DFT results

LDA gives K2Na2MgZn3P4 (space group Fmm2, orthorhombic) (+1% uniaxial strain along [100]) a strain energy per atom of 0.562 meV atom⁻¹ and a longitudinal stress in uniaxial tension (+) or compression (−) of 0.881 GPa. HSE06 predicts that Li3RhO4 (space group Cmmm, orthorhombic) (remark: not the ground state) has a total magnetic moment per atom of 0.2 Bohr magnetons per atom. PBEsol gives Mg2ZnHg3Se3Te3 (space group Cm, monoclinic) (remark: without LO-TO splitting) a highest phonon wavenumber at q = 0 (without LO–TO splitting) of 238 cm⁻¹. PBEsol predicts that AuGa2AlSb4 (space group C2/m, monoclinic) has a B_0 of 62 GPa. PET-OMAD-S (machine-learned potential) predicts that IrBiS (space group Pca21) has a VRH shear modulus G of 80.37 GPa, a VRH Young's modulus of 202.6 GPa, a Hill-averaged Poisson ratio of 0.260, a polycrystalline P-wave velocity of 4.466 km/s, a polycrystalline transverse sound velocity of 2.542 km/s and a Debye temperature from elastic wave velocities of 313.7 K. HSE06 predicts that AuInPd2 (space group P4/mmm, tetragonal) has a B_0 of 143 GPa. PBEsol gives Ni2PdO4 (space group Cmmm) (remark: not the ground state) a calculated E_g of 0.0 eV. PET-MAD-S 1.6 (machine-learned potential) gives Ca2Y2AgAuTe6 (space group Amm2, orthorhombic) a maximum phonon frequency at Γ (simulation cell) of 179.4 cm⁻¹ and an energy of mixing ΔE_mix (reference states: CaYAgTe3 and CaYAuTe3, both in space group Cmcm) of -1.029 meV atom⁻¹. r2SCAN predicts that LaAuSe2 (space group C2/m, monoclinic) has a shortest Se–neighbor distance in the first coordination shell of 2.418 angstrom and a largest Se–ligand distance in the first coordination shell of 2.418 angstrom. r2SCAN gives gamma-MoC (space group P-6m2) (+1% biaxial strain in the (0001) plane) a volume of 11 Å³ per atom. HSE06 predicts that Ga4PAs2Sb (space group I-4, tetragonal) (-2% uniaxial strain along [110]) has a strain averaged over the two transverse directions of 0.438 %. In experiments on unstrained SiC (6H), the band gap is 3.02 eV (below 5 K). TASK predicts that SiC (silicon carbide) (space group P4_2/mnm, tetragonal) (+1.6% biaxial strain in the (001) plane, other dimensions held) has a calculated E_g of 2.9 eV. PBEsol gives InAl3Ga3P4Sb3 (space group Cm, monoclinic) (+3% biaxial strain in the (001) plane) a volume of 25 Å³ per atom. r2SCAN predicts that CaMg3Se4 (space group Pm-3m, cubic) has a volume of 22 Å³ per atom. Measurements on unstrained ZnTiO3 (ilmenite, R-3) find a static permittivity of 21 (ceramic, microwave, about 10 GHz). PBEsol gives ZnTiO3 (zinc metatitanate) (space group P-1, triclinic) (+2% biaxial strain in the (001) plane, other dimensions held) a static dielectric constant κ of 37. DD-PBE0 gives BeZn3S2Se2 (space group Cmm2, orthorhombic) (+1% biaxial strain in the (001) plane) a calculated E_g of 3.4 eV. GAM gives CaMnAgGe2 (space group F222, orthorhombic) a total magnetic moment per atom of 0.8 Bohr magnetons per atom. MACE-MPA-0 (machine-learned potential) gives NbSi3C4 (space group P3m1) a VRH shear modulus G of 92.57 GPa, a VRH Young's modulus of 235.3 GPa, a single-crystal elastic constant C11 of 321.5 GPa, a single-crystal elastic constant C12 of 110.8 GPa, a single-crystal elastic constant C13 of 88.56 GPa and a single-crystal elastic constant C33 of 321.6 GPa. optB88-vdW gives Fe5Ni (space group P4/mmm, tetragonal) (remark: not the ground state) a total magnetic moment per atom of 2.1 Bohr magnetons per atom. SG4 gives In2GeTe (space group I-42d, tetragonal) a formation energy of -0.1 eV/atom. PET-OMat-S (machine-learned potential) predicts that Ir3Ga2Al (space group P4/mmm) has a VRH shear modulus G of 62.64 GPa, a VRH Young's modulus of 171.3 GPa, a single-crystal elastic constant C11 of 268.3 GPa, a single-crystal elastic constant C12 of 187.1 GPa, a single-crystal elastic constant C13 of 191.9 GPa and a single-crystal elastic constant C33 of 260.1 GPa. r2SCAN predicts that Cs2AgTaSe4 (space group Fddd, orthorhombic) has a min. optical phonon freq. at Γ (imag. as negative) of 13.24 cm⁻¹. Experimentally, SbTaO4 (Pna21) has a band gap of 3.7 eV (powder, diffuse reflectance). PBEsol predicts that SbTaO4 (space group I41/a) has a calculated E_g (direct) of 2.595 eV. HSE06 gives RbNaLiSb (space group R3m) a formation energy of -0.5 eV/atom. GW (G0W0@HSE06) gives KLaSe2 (space group P-3m1, trigonal) a calculated E_g (direct) of 4.169 eV. vdW-DF3-opt2 predicts that CsNaMgSe2 (space group I-4m2) has a volume of 30 Å³ per atom. r2SCAN gives Rb2AgNbO4 (space group I-42m, tetragonal) (on the lattice of Rb2KNbO4) a min. optical phonon freq. at Γ (imag. as negative) of -96.88 cm⁻¹. r²SCAN+D3(BJ) gives MgHg3S2Se2 (space group Fmm2, orthorhombic) a volume of 26 Å³ per atom. HISS+SOC gives MgTlInZnF6 (space group F-43m) (remark: doubtful) a m_h* (harmonic average over directions) of 1.238 mₑ. PET-MAD-S 1.6 (machine-learned potential) gives NbVC (space group Cmmm, orthorhombic) a volume of 13 Å³ per atom. r2SCAN gives Ra2LaFeO6 (space group Fm-3m, cubic) (remark: not the ground state; without LO-TO splitting) a highest phonon wavenumber at q = 0 (without LO–TO splitting) of 679 cm⁻¹. PET-OMAD-S (machine-learned potential) gives ZnSnPAs (space group R3m) a VRH shear modulus G of 30.16 GPa, a VRH Young's modulus of 77.38 GPa, a single-crystal elastic constant C11 of 115.0 GPa, a single-crystal elastic constant C12 of 43.60 GPa, a single-crystal elastic constant C13 of 27.03 GPa and a single-crystal elastic constant C33 of 110.6 GPa.